First-principles data

- AlInPSb (No. 1): hybrid DFT (HSE06) calculated widest gap in the density of states around EF 0.770 eV, calculated ε(lowest unoccupied) − ε(highest occupied) 0.770 eV
- CdMg2O4Zn (No. 8), neutral O vacancy (V(O)) (site 2 of 8), periodic cell with 32 atoms: PW91 calculated widest gap in the density of states around EF 1.189 eV, calculated ε(lowest unoccupied) − ε(highest occupied) 1.189 eV
- ilmenite-type lithium metaarsenate, N dopant on an O site (N(O)), 1 in every 24 substituted: DFT-PBEsol calculated widest gap in the density of states around EF 2.150 eV, calculated ε(lowest unoccupied) − ε(highest occupied) 1.111 eV
- AlN2Sc (No. 166), C dopant on a N site (C(N)), 1 in every 14 substituted: DFT-PBEsol calculated widest gap in the density of states around EF 0.409 eV, calculated ε(lowest unoccupied) − ε(highest occupied) 0.000 eV
- CaO8SrW2 (No. 82): hybrid DFT (HSE06) calculated widest gap in the density of states around EF 5.671 eV, calculated ε(lowest unoccupied) − ε(highest occupied) 5.671 eV
- Ga2SSe, neutral Ga vacancy (V(Ga)) (next to 1 Ga and 3 S) in a sheet, periodic cell with 36 atoms: HSE06+D3(BJ) calculated widest gap in the density of states around EF 1.661 eV, calculated ε(lowest unoccupied) − ε(highest occupied) 0.355 eV, total magnetic moment per cell 1 μ_B, highest spin magnetic moment among all atomic sites 0.123 μ_B
- chalcopyrite ZGP (No. 122), As dopant on a P site (As(P)), 1 in every 16 substituted: HSE06@PBE calculated widest gap in the density of states around EF 1.839 eV, calculated ε(lowest unoccupied) − ε(highest occupied) 1.839 eV; vs expt.: undoped ZnGeP2 (I-42d): band gap = 2.0 eV (single crystal, absorption edge and electroreflectance)
- NiAs-type MgTe (P63/mmc): HSE06@PBE calculated widest gap in the density of states around EF 1.496 eV, calculated ε(lowest unoccupied) − ε(highest occupied) 1.496 eV; vs expt.: MgTe (phase not stated): band gap = 3.6 eV
- hafnium diselenide, isolated sheet: hybrid DFT (HSE06) calculated widest gap in the density of states around EF 1.168 eV, calculated ε(lowest unoccupied) − ε(highest occupied) 1.168 eV
- GeHfO8Zr2 (No. 6), Ga dopant on a Zr site (Ga(Zr)) (site 1 of 2), 1 in every 4 substituted: PBEsol0 calculated widest gap in the density of states around EF 4.807 eV, calculated ε(lowest unoccupied) − ε(highest occupied) 1.284 eV, total magnetic moment per cell 1 μ_B, highest spin magnetic moment among all atomic sites 0.594 μ_B
- Sc4InAlN6 (Cm), Cd substituting for Sc (site 4 of 4), 25% Cd: DFT-PBE calculated widest gap in the density of states around EF 1.853 eV, calculated ε(lowest unoccupied) − ε(highest occupied) 0.000 eV
- MgO6Zn5 (No. 146), neutral O vacancy (V(O)) (site 4 of 4), periodic cell with 24 atoms: DFT-PBE calculated widest gap in the density of states around EF 1.353 eV, calculated ε(lowest unoccupied) − ε(highest occupied) 1.353 eV
- beryllium selenide (No. 186), at a (0001) biaxial strain of -3%: optB88-vdW calculated widest gap in the density of states around EF 3.608 eV, calculated ε(lowest unoccupied) − ε(highest occupied) 3.608 eV; vs expt.: unstrained BeSe (adamantine, F-43m): band gap = 4.3 eV (300 K)
- AlGaIn4N6 (No. 156), neutral native Ga interstitial (Ga(i)), periodic cell with 36 atoms: DFT (r2SCAN) calculated widest gap in the density of states around EF 0.824 eV, calculated ε(lowest unoccupied) − ε(highest occupied) 0.000 eV
- Ge4Si3Sn (No. 25), neutral antisite Sn on the Ge sublattice (Sn(Ge)) (next to 4 Si), periodic cell with 32 atoms: GLLB-SC calculated widest gap in the density of states around EF 0.606 eV, calculated ε(lowest unoccupied) − ε(highest occupied) 0.606 eV
- Pb3S2Se (No. 139), Cl dopant on a S site (Cl(S)), 1 in every 10 substituted: DFT (r2SCAN) calculated widest gap in the density of states around EF 0.693 eV, calculated ε(lowest unoccupied) − ε(highest occupied) 0.000 eV